Computed values

PBEsol predicts that a 2D form of titanium(IV) sulfide (TiS2) (+2% biaxial strain in its plane) has an elastic strain energy of 7.373 meV atom⁻¹ and a mean normal membrane stress (tension positive) of 1.745 N/m.
PBEsol predicts that Pd2SSe (P-4m2) (remark: without LO-TO splitting) has a highest-frequency Γ mode without LO–TO splitting of 386 cm⁻¹.
HSE06 gives CaSrV2O6 (I-42m) (at 4 GPa) a calculated energy band gap of 0.00 eV.
LDA gives Fe5Ge7 (#107) a total magnetic moment per atom of 0.46 Bohr magnetons per atom.
PBEsol predicts that Co (Fm-3m) has a V/N of 10.4 Å³ per atom. In experiments on it, the volume is 11.13 Å³/atom (diffraction).
HSE06 predicts that MnRh2In (P4/mmm) (-1% biaxial strain in the (001) plane) has a calculated energy band gap of 0.00 eV.
SevenNet-l3i5 (machine-learned potential) predicts that NbRuCo (P63/mmc) has a Voigt–Reuss–Hill shear modulus of 14.69 GPa, a modulus of elasticity (Hill average) of 43.14 GPa, a C11 of 270.0 GPa, a C12 of 246.2 GPa, a C13 of 161.6 GPa and a C33 of 351.6 GPa.
HSE06+D3(BJ) gives CuOBr (#33) a ΔE_f of -0.22 eV/atom.
LDA predicts that C4H3Cl2NS (#14) (at 6 GPa) has a reciprocal of the direction-averaged inverse hole effective mass of 1.525 mₑ.
AM05 gives Cr3Ni (Pm-3n) an average DOS within approximately ±0.2 eV of the Fermi level of 1.430 states/eV per atom.
r2SCAN predicts that ZrSc4N5 (#87) (on the lattice of Y4ZrN5) has an average DOS within approximately ±0.2 eV of the Fermi level of 0.181 states/eV per atom, a Voigt–Reuss–Hill shear modulus of 86.27 GPa, a modulus of elasticity (Hill average) of 192.1 GPa, a C11 of 169.9 GPa, a C12 of 18.44 GPa and a C13 of 56.88 GPa.
HSE06 gives ZnCaSr4 (#123) (-3.6% biaxial strain in the (001) plane) a V/N of 43.7 Å³ per atom.
r2SCAN+D3(BJ) predicts that C48H20Cl4 (#2) (at 4 GPa) has a volumetric strain of -16.25 %.
rVV10 predicts that C6H10N2O4 (#72) (at 4 GPa) has an electron effective mass of 2.87 mₑ.
PBEsol gives CuTa4 (#87) (remark: without LO-TO splitting) a highest-frequency Γ mode without LO–TO splitting of 180 cm⁻¹.
HSE06 predicts that SnSc6GeSe4 (#12) (on the lattice of Sc6SnGeS4) has an average DOS within approximately ±0.4 eV of the Fermi level of 0.341 states/eV per atom.
r2SCAN predicts that copper germanium selenide (Cu2GeSe3) (#9) (+1% uniaxial strain along [100]) has a V/N of 21.6 Å³ per atom. Experiment gives unstrained Cu2GeSe3 (Cc) a volume of 21.48 Å³/atom (293 K, diffraction).
optB88-vdW predicts that PbNaSeF (#129) has a V/N of 21.9 Å³ per atom.
r2SCAN predicts that ZnSnMgSe3 (#156) has a V/N of 22.2 Å³ per atom.
PBEsol gives Ag3NiCo2 (#156) a V/N of 13.7 Å³ per atom.
HSE06 predicts that LuLa5As6 (#12) has an average DOS within approximately ±0.4 eV of the Fermi level of 0.060 states/eV per atom.
PBEsol+DMFT predicts that Ni2CoFe3 (#12) has a largest local d moment surviving at long times in the paramagnet of 1.980 μ_B and a maximum short-time (τ = 0) d-shell moment of 2.449 μ_B.
r2SCAN+rVV10 predicts that CdPb2O2I2 (#12) has a ΔE_f of -1.22 eV/atom.
LDA gives Al2LaScO6 (#164) an electron effective mass of 0.42 mₑ.
r2SCAN+rVV10 gives C9H4BrN3S2 (P21/c) a reciprocal of the direction-averaged inverse hole effective mass of 4.127 mₑ.
PET-OMat-S (machine-learned potential) predicts that Ga5InFe2Zr8 (#139) (remark: doubtful: it relaxed to a cell whose proportions differ from the given one's by over 8%; without LO-TO splitting) has a highest-frequency Γ mode without LO–TO splitting of 226 cm⁻¹.
vdW-DF2 gives Nb2GeSe2 (R-3m) an average DOS within approximately ±0.2 eV of the Fermi level of 0.561 states/eV per atom.
MS-PBEl gives NdKO2 (#166) (+1.5% biaxial strain in the (10-10) plane) a total magnetic moment per atom of 0.75 Bohr magnetons per atom.
PET-OMat-S (machine-learned potential) predicts that Pd15AgSn4 (P4/mmm) has a bulk modulus of 143 GPa.
PET-MAD-S 1.6 (machine-learned potential) gives Ni8Y2SiGe (#71) (-1% biaxial strain in the (001) plane) a V/N of 13.3 Å³ per atom.
PBEsol predicts that GaZnCoIr (#216) has a C44 of 112.8 GPa, a Poisson's ratio (Hill) of 0.327, a speed of sound (longitudinal, polycrystalline) of 5.109 km/s, a transverse elastic wave velocity in the polycrystal of 2.589 km/s and an elastic-constant Debye temperature T_D of 371.4 K.
PET-MAD-S 1.6 (machine-learned potential) gives AlGa4Sb2As3 (#44) a V/N of 25.2 Å³ per atom.